With PBEsol+SOC, we obtain for Sc_Ca in hexagonal Na3Ca3AlSb4 (P63mc, #186) (1/12 substitution) (remark: doubtful: the moment doesn't fit the electron count, so bands are partly filled on this k-mesh) a calculated energy gap between occupied and unoccupied states of 0.000 eV.
With optB88-vdW, we obtain for trigonal ordered Pb2CdSe2.5Te0.5 (P-3m1, #164) a hole effective mass (harmonic mean over directions) of 0.222 m_e, a Hill-averaged shear modulus GH of 23.19 GPa, a Hill-averaged Young's modulus of 59.90 GPa, an elastic tensor component C11 of 75.86 GPa and an elastic tensor component C12 of 32.53 GPa.
Calculations on Ir substituting for Pt in PtPd6Au (P4/mmm) (1 in 4) with DFT-LDA (remark: doubtful: it includes the strain energy of another functional's geometry) yield a substitution energy of 0.5 eV.
With r2SCAN+D3(BJ), we obtain for neutral Pd_Mg in tetragonal MgPd5Ga (P4/mmm, #123) (calculated in a cell of 28 atoms) a DOS near EF (about ±0.4 eV) of 0.656 states/eV per atom.
With PET-MAD-S 1.6 (machine-learned potential), we obtain for neutral V_Ta in tetragonal TaNbPd (P4/nmm, #129) (24-atom cell, μi = μi(pure element)) a defect formation enthalpy ΔHf of 2.7 eV.
Calculations on orthorhombic Ta3Nb5Pb (Imm2, #44) with HSE (remark: doubtful: the cells may differ in a second way, such as a distortion that only some of them made, so their differences needn't come from the stated change) yield a DOS near EF (about ±0.4 eV) of 0.650 states/eV per atom and a ΔH_mix relative to Nb8Pb (I4/mmm) and Ta8Pb (I4/mmm) of -12.19 meV/atom.
Calculations on monoclinic ZrNb2MoB4 (C2/m, #12) with TASK yield a DOS near EF (about ±0.4 eV) of 0.226 states/eV per atom.
With DD-RSH-CAM, we obtain for S_F (2-fold site) in monoclinic Zn2SiF8 (C2/m, #12) (1/24 substitution) a calculated energy gap between occupied and unoccupied states of 6.262 eV, a net μ_spin per cell of 1 μ_B and a maximum spin magnetic moment on a single atom of 0.578 μ_B.
Calculations on rhombohedral HgGa4P4Se (R3m, #160) with optB88-vdW (remark: doubtful: it includes the strain energy of another functional's geometry) yield a formation enthalpy of -0.4 eV/atom.
With r²SCAN, we obtain for the (010) surface plane of orthorhombic V3W2Mo3 (Immm, #71) (6.5-Å-thick slab) a DOS near EF (about ±0.2 eV) of 1.066 states/eV per atom.
Calculations on tetragonal CsBr2 (I4/mmm, #139) with GGA-PBEsol yield a V/N of 43 Å³/atom.
Calculations on Br substituting for O (next to 1 Ir) in Ba2IrO4 (I4/mmm) (1 in 20) with r²SCAN yield a cell parameter a of 4.051 angstrom, a lattice constant c of 13.67 angstrom, an average distance from the impurity site to its closest neighbour of 2.514 angstrom and an atomic volume change ΔΩ/Ω0 of 4.506 %.
With r²SCAN, we obtain for a neutral O interstitial in LaSc2O4 (Fd-3m) (56-atom cell, from the pure elements) a defect formation enthalpy ΔHf of -6.5 eV.
With HSE, we obtain for Sb_Se in a sheet of ordered GaSe0.5S0.5 (1/8 substitution) a substitution energy of 2.5 eV.
With rVV10, we obtain for hexagonal KPb2C2O6F (P63/mmc, #194) a V/N of 14 Å³/atom. Measurements on it find a volume of 14.12 Å³/atom (296 K, diffraction).
Calculations on P_Al (site 1 of 3) in orthorhombic Al4CO4 (Cmc21, #36) (doped with 6.25% phosphorus) with HSE yield a calculated largest energy gap near the Fermi level of 2.621 eV and a calculated energy gap between occupied and unoccupied states of 2.621 eV.